Calculated properties

Formula	Symmetry	System	Method	Mean atomic volume [Å³ per atom]	measured
half-Heusler MnCoTe	-	-	TM	15.9	-
LaW2Ge2C	P4/mmm, No. 123	-	PET-OMAD-S (machine-learned potential)	16.7	-
NbAsS	Immm, No. 71	-	rev-vdW-DF2	17.9	-
LuCoIrGe2	I-4m2, No. 119	-1.5% (001) biaxial strain	r2SCAN+SOC	15.9	-
NaLuO2	P63/mmc	-	vdW-DF-cx	13.4	-
RuCu2Al3	P-3m1, No. 164	-	PET-MAD-S 1.6 (machine-learned potential)	13.0	-
SnGe8Si3	P3m1, No. 156	-	PET-OMAD-S (machine-learned potential)	22.9	-
ordered CuGaTe1.5S0.5	C2, No. 5	-	PET-OMat-S (machine-learned potential)	25.7	-
RbK3Na2As2	P3m1	-1% uniaxial strain along [11-20]	r²SCAN	33.1	-
AlSiCN	P3m1	+2.4% biaxial strain in the (0001) plane	CHGNet 0.3.0+D3(BJ) (machine-learned potential)	10.6	-
gallium	R-3m, No. 166	-	r²SCAN	21.7	Ga (Cmcm): volume 18.63 Å³/atom (220 K, diffraction)
PdV	Pm-3m	-	PET-OMat-S (machine-learned potential)	15.1	-
Ga2SeTe2	Imm2, No. 44	under 8 GPa pressure	r²SCAN	25.3	-
Ga4BiAs3	P-43m, No. 215	-	r²SCAN	24.9	-
SiWO5	C2/c, No. 15	-	HSE06	12.8	-
NaBa2AgBr6	R3, No. 146	under 0.5 GPa pressure	r²SCAN	33.8	-